Measurements on Ni (Fm-3m) find a = 3.52 Å (cubic, 300 K) and a density of 8.902 g/cm³ (cubic close-packed, 298 K).
Q: What does DFT-PBE give for Ni in Fm-3m?
A: The cell length a is 3.516 Å, the density is 8.966 g/cm^3 and the average nearest-neighbor distance is 2.487 Å.

In experiments on unstrained LiTaO3 (rhombohedral R3c), a = 5.154, c = 13.784 Å. In experiments on unstrained LiTaO3 (trigonal, R3c), the density is 7.45 g/cm³ (single crystal, 298 K).
Q: What does DFT-PBEsol give for LiNbO3-type lithium metatantalate (-1.2% biaxial strain in the (0001) plane)?
A: The cell length a is 5.078 Å, the lattice parameter c is 13.88 Å, the density is 7.585 g/cm^3, the average nearest-neighbor distance is 1.930 Å, the shortest bond length from Li to its first coordination sphere is 2.006 Å and the longest Li–neighbour distance in the first coordination sphere is 2.258 Å.

Q: What does DFT-r2SCAN give for Ta3VO10 in Pm (+0.8% biaxial strain in the (001) plane)?
A: The cell length a is 3.927 Å, the lattice parameter b is 3.821 Å, the lattice parameter c is 12.63 Å, the density is 6.606 g/cm^3, the average nearest-neighbor distance is 1.844 Å and the shortest bond length from V to its first coordination sphere is 1.602 Å.

Task: estimate the DFT-PBE result for Sc₅AlN₆ in C2/m.
Answer: cell length a 16.31 Å, lattice parameter b 3.144 Å, lattice parameter c 5.461 Å, density 4.218 g/cm^3, average nearest-neighbor distance 2.200 Å and β (conventional cell) 109.2 °

Q: What does DFT-r2SCAN give for Ru4GeSi3 in R3 (+1.5% biaxial strain in the (0001) plane)?
A: The cell length a is 6.785 Å, the lattice parameter c is 8.222 Å, the density is 8.528 g/cm^3, the average nearest-neighbor distance is 2.407 Å, the shortest bond length from Si to its first coordination sphere is 2.405 Å and the longest Si–neighbour distance in the first coordination sphere is 3.002 Å.

As measured, Ru2B3 (P63/mmc) has a = 2.905, c = 12.81 Å (hexagonal) and a density of 8.32 g/cm³ (hexagonal, theoretical density).
Q: What does DFT-PBEsol give for Ru₂B₃ in P6₃/mmc?
A: The cell length a is 2.891 Å, the lattice parameter c is 12.75 Å, the density is 8.440 g/cm^3 and the average nearest-neighbor distance is 2.044 Å.

Task: estimate the DFT-PBE result for Zr₂Mn₁₂As₇ in P6̄.
Answer: cell length a 9.795 Å and lattice parameter c 3.579 Å

Q: What does PBE+U give for CoGa3O6 in R3?
A: The cell length a is 5.007 Å and the lattice parameter c is 13.48 Å.

Q: What does DFT-r2SCAN give for Au3TaS2Te2 in Cmm2 (-0.8% biaxial strain in the (010) plane)?
A: The cell length a is 8.315 Å, the lattice parameter b is 8.963 Å, the lattice parameter c is 6.025 Å, the density is 8.070 g/cm^3, the average nearest-neighbor distance is 2.489 Å and the shortest bond length from Te to its first coordination sphere is 2.676 Å.

Task: estimate the rVV10 result for Al₂B₂N₃As in Pmm2 (at 2 GPa).
Answer: cell length a 3.028 Å, lattice parameter b 6.680 Å, lattice parameter c 5.320 Å, density 2.971 g/cm^3, average nearest-neighbor distance 1.693 Å and shortest bond length from As to its first coordination sphere 1.919 Å

Q: What does DFT-PBEsol give for MgHgS₂ in P4̄m2?
A: The cell length a is 4.113 Å, the lattice parameter c is 5.653 Å, the density is 5.018 g/cm^3 and the average nearest-neighbor distance is 2.472 Å.

Experiment gives unstrained BaPt2S3 (P41212) a = 6.765, c = 12.349 Å (diffraction).
Q: What does DFT-PBE give for BaPt₂S₃ in P4₁2₁2 (-0.8% biaxial strain in the (001) plane)?
A: The cell length a is 6.812 Å, the lattice parameter c is 12.48 Å, the density is 7.151 g/cm^3, the average nearest-neighbor distance is 2.472 Å, the shortest bond length from Pt to its first coordination sphere is 2.308 Å and the longest Pt–neighbour distance in the first coordination sphere is 2.351 Å.

Q: What does DFT-PBE give for Mo₄Ag in Fmmm (+3% uniaxial strain along [010])?
A: The cell length a is 3.145 Å, the lattice parameter b is 4.557 Å, the lattice parameter c is 22.84 Å, the density is 9.974 g/cm^3, the average nearest-neighbor distance is 2.695 Å and the shortest bond length from Mo to its first coordination sphere is 2.677 Å.

In the lab, unstrained ZnSe (wurtzite, P63mc) shows a = 3.996 Å (298 K) and a density of 5.266 g/cm³.
Task: estimate the DFT-PBEsol result for wurtzite zinc monoselenide in P6₃mc (+3% biaxial strain in the (0001) plane).
Answer: cell length a 4.099 Å, lattice parameter c 6.423 Å, density 5.129 g/cm^3, average nearest-neighbor distance 2.454 Å, shortest bond length from Zn to its first coordination sphere 2.454 Å and longest Zn–neighbour distance in the first coordination sphere 2.485 Å

Q: What does PBE+U give for Gd₂IrZn₃ in P6₃/mmc?
A: The cell length a is 5.398 Å and the lattice parameter c is 9.041 Å.

Task: estimate the DFT-PBEsol result for Nb₃VSe₆ in P6₃22.
Answer: cell length a 5.962 Å, lattice parameter c 12.57 Å, density 6.896 g/cm^3, average nearest-neighbor distance 2.525 Å, shortest bond length from Se to its first coordination sphere 2.502 Å and longest Se–neighbour distance in the first coordination sphere 2.607 Å